Task: estimate the r²SCAN+D3(BJ)-ATM result for cubic SrF2 [Fm-3m, cubic].
Answer: lowest zone-centre optic mode frequency (negative when imaginary) 226.0 cm^-1 and orientationally averaged electronic relative permittivity εr,∞ 2.164
Measurements on it find an electronic permittivity of 2.07 (on a single crystal).

Q: What does r²SCAN give for Ta2Al3C4 [P63/mmc, hexagonal] ((11-20) plane strained biaxially by +2%, remaining dimensions unchanged)?
A: The average DOS within approximately ±0.4 eV of the Fermi level is 0.137 states/eV per atom and the mean biaxial stress (tension positive) is 9.522 GPa.

Task: estimate the CHGNet 0.3.0 (machine-learned potential) result for SnGeO4 [Cmmm] (-2% biaxial strain in the (001) plane) (remark: without LO-TO splitting).
Answer: highest Γ-point phonon frequency 734 cm^-1

Task: estimate the PBE result for Bi [P4/nmm, tetragonal].
Answer: atomic volume 35.2 Å³ per atom
When Bi (R-3m) is measured, the volume is 35.07 Å³/atom (78 K, diffraction).

Q: What does MACE-MPA-0 (machine-learned potential) give for AgIn [P4mm, tetragonal] (optimized from a Cmm2 structure)?
A: The total-energy difference E − E_P4mm is 0.00 meV atom⁻¹.

Q: What does r²SCAN give for RuNiGa2 [P4/mmm] (+1.5% shear strain between [100] and [001])?
A: The calculated band gap Eg is 0.00 eV.

Q: What does mBJ give for MnZrO3 [R-3, rhombohedral]?
A: The largest atomic spin magnetic moment is 4.513 μB.

Task: estimate the PBEsol result for NaCuS [P4/nmm, tetragonal].
Answer: effective mass of electrons 0.11 m_e

Q: What does PET-OMat-S (machine-learned potential) give for RuIr [R-3m, rhombohedral]?
A: The atomic volume is 14.1 Å³ per atom.

Q: What does PBE give for ZnTe [P63mc, hexagonal]?
A: The ρ is 5.421 g/cm³, the average nearest-neighbor distance is 2.676 Å, the lattice parameter a is 4.370 Å, the c is 21.45 Å and the mean distance between the tellurium site and the 4 closest atoms is 2.678 Å.
As measured, ZnTe (F-43m) has a density of 5.7 g/cm³ (300 K).

Task: estimate the BLYP result for CdMnSe2 [R3m, rhombohedral] (remark: not the ground state).
Answer: net spin moment 1.25 Bohr magnetons per atom

Q: What does r²SCAN give for Pt8GeSi7 [Pm, monoclinic] ((010) in-plane biaxial strain of -1.5%)?
A: The lattice parameter a is 5.564 Å, the lattice constant b is 3.677 Å, the c is 11.80 Å, the ρ is 12.59 g/cm³, the average nearest-neighbor distance is 2.414 Å and the min. Pt–1NN distance is 2.390 Å.

Q: What does HSE06@PBE give for BaSnF6 [R-3] (+1.5% biaxial strain in the (0001) plane)?
A: The calculated band gap Eg is 7.66 eV.

Task: estimate the HSEsol result for SiGe9 [Imm2].
Answer: calculated band gap Eg 0.55 eV

Q: What does r²SCAN give for BaPbZr2O6 [Cmcm, orthorhombic]?
A: The effective mass of electrons is 0.66 m_e.

Q: What does PBE+D3(BJ) give for AsSbSTe2 [R3m, rhombohedral]?
A: The ρ is 6.172 g/cm³, the average nearest-neighbor distance is 2.803 Å, the lattice parameter a is 4.017 Å, the c is 27.95 Å and the mean distance between the arsenic site and the 3 closest atoms is 2.612 Å.

Q: What does PET-MAD-S 1.6 (machine-learned potential) give for Ti4NbN5 [R-3m, rhombohedral]?
A: The compression modulus is 257 GPa.

Q: What does PBEsol give for CoPdNi [P3m1] (+3% biaxial strain in the (11-20) plane)?
A: The atomic volume is 12.5 Å³ per atom.

Task: estimate the r²SCAN+rVV10 result for TaNbP2 [P-6m2] (at 8 GPa).
Answer: calculated band gap Eg 0.00 eV

Task: estimate the PBE result for Cd3SSe2 [P3m1, trigonal].
Answer: lowest zone-centre optic mode frequency (negative when imaginary) 29.62 cm^-1

Task: estimate the PBE+D3 result for RbKBrI [P4/mmm, tetragonal] ((001) plane strained biaxially by +3.6%, remaining dimensions unchanged).
Answer: directionally averaged hole effective mass (harmonic mean) 1.643 m_e

Task: estimate the PBE result for GeSi2O6 [C222, orthorhombic] (ε_[010] = +3%, uniaxial).
Answer: strain-induced change in total energy 3.404 meV atom⁻¹ and uniaxial stress (tension positive) 2.530 GPa

Q: What does HSE06@PBE give for Li2GeO3 [Cmc21]?
A: The calculated minimum direct energy gap is 5.599 eV.
When it is measured, the optical gap is 6.0 eV.

Q: What does optB88-vdW give for ZrHfO4 [P21/c, monoclinic]?
A: The calculated band gap Eg is 3.65 eV.